DFT results

When Rh3PdZn4 (space group I4/mmm, No. 139) is calculated with DFT-r2SCAN, the shear modulus is 78.2 GPa, the Young's modulus E is 206 GPa, the ν is 0.32, the density is 10.5 g cm⁻³, the bulk modulus is 187 GPa and the universal anisotropic index is 0.74.

We ran DFT-r2SCAN on LaCuZnAs2 (space group P3m1, No. 156) and found that its shear modulus is 20.4 GPa, its Young's modulus E is 56.5 GPa, its ν is 0.38, its density is 6.56 g cm⁻³, its bulk modulus is 80.0 GPa and its universal anisotropic index is 21.

When Y4PtAuSe2 (space group P2/m) is calculated with r2SCAN+rVV10, the shear modulus is 36.0 GPa, the Young's modulus E is 94.1 GPa, the ν is 0.31, the density is 7.68 g cm⁻³, the bulk modulus is 81.1 GPa and the universal anisotropic index is 1.2.

When CaFe(NO)(CN)5·4H2O (space group P-1, No. 2) is calculated with r2SCAN+rVV10, the shear modulus is 9.7 GPa, the Young's modulus E is 25.1 GPa, the ν is 0.29, the density is 1.82 g cm⁻³, the bulk modulus is 18.9 GPa and the universal anisotropic index is 1.9.

When Mn5Si3-type Mo5Si3 is calculated with DFT-r2SCAN, the shear modulus is 125 GPa, the Young's modulus E is 322 GPa, the ν is 0.29, the density is 8.13 g cm⁻³, the bulk modulus is 250 GPa and the universal anisotropic index is 0.08. Measurements on Mo5Si3 (P63/mcm) find a density of 8.17 g/cm³ (hexagonal, stabilized by carbon). Measurements on Mo5Si3 (I4/mcm) find a shear modulus of 126 GPa (single crystal, average of single-crystal elastic constants), a Young's modulus of 323 GPa (single crystal, average of single-crystal elastic constants), a Poisson's ratio of 0.278 (single crystal, average of single-crystal elastic constants) and a bulk modulus of 242 GPa (single crystal, average of single-crystal elastic constants).

When AgTiO(AsO4) (space group C2/c, No. 15) is calculated with DFT-r2SCAN, the shear modulus is 44.0 GPa, the Young's modulus E is 116 GPa, the ν is 0.32, the density is 5.23 g cm⁻³, the bulk modulus is 103 GPa and the universal anisotropic index is 1.9.

We ran DFT-r2SCAN on ZrW2O8 (space group Pmn21) and found that its shear modulus is 27.2 GPa, its Young's modulus E is 72.9 GPa, its ν is 0.34, its density is 4.89 g cm⁻³, its bulk modulus is 74.8 GPa and its universal anisotropic index is 1.2. As measured, ZrW2O8 (P213) has a density of 5.08 g/cm³. As measured, ZrW2O8 (cubic, P213) has a bulk modulus of 72.5 GPa.

We ran DFT-r2SCAN on Sc2Rh5GeB2 (space group P4/mbm, No. 127) and found that its shear modulus is 105 GPa, its Young's modulus E is 271 GPa, its ν is 0.29, its density is 8.83 g cm⁻³, its bulk modulus is 217 GPa and its universal anisotropic index is 0.06.

We ran r2SCAN+rVV10 on BiSn2Te3 (space group Immm) and found that its shear modulus is 13.9 GPa, its Young's modulus E is 38.0 GPa, its ν is 0.37, its density is 7.17 g cm⁻³, its bulk modulus is 47.6 GPa and its universal anisotropic index is 22.

We ran DFT-r2SCAN on La5Ag4Au (space group P4/mmm) and found that its shear modulus is 18.5 GPa, its Young's modulus E is 50.2 GPa, its ν is 0.36, its density is 7.96 g cm⁻³, its bulk modulus is 57.7 GPa and its universal anisotropic index is 0.18.

When YSc2Sb (space group Cmcm, No. 63) is calculated with r2SCAN+rVV10, the shear modulus is 39.6 GPa, the Young's modulus E is 99.4 GPa, the ν is 0.25, the density is 4.82 g cm⁻³, the bulk modulus is 67.1 GPa and the universal anisotropic index is 0.30.

When Zr4NiCu (space group P4/mcc) is calculated with DFT-r2SCAN, the shear modulus is 15.6 GPa, the Young's modulus E is 44.7 GPa, the ν is 0.44, the density is 7.22 g cm⁻³, the bulk modulus is 116 GPa and the universal anisotropic index is 2.2.